DFT results

2H-WTe2, 2D form, 4 monolayers; rev-vdW-DF2; ionisation energy 4.8 eV
wurtzite SiC, (11-20) surface, 4.6 Å thick hydrogen-passivated film; PBE+D3; ionisation energy 5.5 eV
Janus SnSSe (#156), 2D form, 1-layer slab; rev-vdW-DF2 (remark: doubtful); ionisation energy 6.5 eV
NaAsF6 (#225), (001) surface, slab thickness = 4.0 Å; PBEsol; ionisation energy 9.4 eV
Cd2ZnS2Se (Imm2), (010) surface, 6.2 Å film; PW91; ionisation energy 5.7 eV
CuPt-type InGaAs2, (11-20) surface, slab thickness = 8.3 Å; HSE06; ionisation energy 5.3 eV
SnPtS2Se2 (Pm), sheet, 2 layers; LDA (remark: doubtful); ionisation energy 6.1 eV
BiSbTe3 (#10), 2D form, 2 monolayers; PBE+D3(BJ); ionisation energy 4.8 eV
Li3LaBi2 (#164), (10-10) surface, slab thickness = 16.2 Å; PBEsol; ionisation energy 3.8 eV
SrZnNF (P4/nmm), (100) surface, 7.3 Å film; PBE; ionisation energy 4.6 eV
Mg4ZnO5, film with its surfaces parallel to the (100) planes, ~9 Å slab cut parallel to {211} of the cubic parent structure, with Sn occupying the outermost Mg sites; LAK; ionisation energy 5.4 eV
Cd2PCl (R3m), (11-20) surface, 8.6 Å film; revPBE+D3; ionisation energy 4.9 eV
MgZn3O4 (#160), (11-20) surface, slab thickness = 6.5 Å; PBEsol; ionisation energy 5.8 eV
Cu3In2AlO6 (#12), (100) surface, slab thickness = 21.1 Å; PBE+U+D3(BJ); ionisation energy 5.7 eV
MoSSe, Ta_Mo defect in a sheet, 1/12 substitution; PBE (remark: doubtful); ionisation energy 5.2 eV
NaGeNO (Pca21), (100) surface, 8.4 Å film; PBEsol; ionisation energy 5.5 eV
Ge2Sc2SeTe4 (#8), (010) surface, slab thickness = 5.8 Å; HSE06; ionisation energy 5.5 eV
Si3C2Ge (C2), (100) surface, 15.2 Å film; r2SCAN; ionisation energy 4.9 eV
Ir2SbAsS2 (#4), (001) surface, slab thickness = 11.8 Å; PBEsol; ionisation energy 5.0 eV
GaP, (110) film, about 10 Å thick; PBE0@PBE; ionisation energy 6.1 eV
ScAlN2 (I41/amd), (001) surface, 4.2 Å film; LAK; ionisation energy 3.8 eV
Al2NP (#160), (11-20) surface, slab thickness = 3.5 Å; PBE; ionisation energy 5.9 eV
vacancy-ordered double perovskite Cs2SnI6, (111) surface, slab thickness = 20.9 Å; LAK; ionisation energy 6.0 eV; vs experiment: Cs2SnI6 (Fm-3m): ionisation energy = 5.94 eV (powder, 300 K, UPS)
SrZnPF (#129), (100) surface, slab thickness = 8.1 Å; vdW-DF2; ionisation energy 3.7 eV